First-principles data

| Crystal | Space group | Case | Method | Result | experimental value |
|---|---|---|---|---|---|
| BaMg2Bi2 | P-3m1 | (10-11) surface | r²SCAN | molecular H<sub>2</sub> adsorption energy (DFT, r2SCAN) -0.06 eV | - |
| HgWO<sub>4</sub> | C2/c, No. 15 | - | HSE06 | calculated lowest direct bandgap 4.00 eV | - |
| SnNb<sub>2</sub>O<sub>6</sub> | C2/c, No. 15 | - | r2SCAN+rVV10 | average volume per atom 12.9 Å^3/atom | volume 12.87 Å³/atom (diffraction) |
| Sc<sub>2</sub>BiTe | R-3m, No. 166 | (10-14) surface | r2SCAN+rVV10 | E<sub>vac</sub> − E<sub>F</sub> 3.55 eV | - |
| Ag<sub>2</sub>Ga<sub>2</sub>Se<sub>3</sub>S | C2, No. 5 | - | r2SCAN+rVV10 | lowest formation energy of an A<sub>B</sub> + B<sub>A</sub> antisite defect pair 1.53 eV | - |
| TaNb<sub>2</sub>W<sub>2</sub> | I4/mmm, No. 139 | - | r2SCAN+rVV10 | ρ<sub>calc</sub> 14.44 g/cm³; energy above the lowest-energy combination of other phases 16 meV/atom; energy of cohesion 7.75 eV atom⁻¹; total density of states (TDOS) at E<sub>F</sub> 0.87 per eV per atom | - |
| Sm<sub>2</sub>CuMnO<sub>6</sub> | P2<sub>1</sub>/c, No. 14 | - | HSE06 | average volume per atom 11.3 Å^3/atom | - |
| Tm<sub>2</sub>InTe | Cmcm, No. 63 | (010) surface | r²SCAN | E<sub>vac</sub> − E<sub>F</sub> 3.39 eV | - |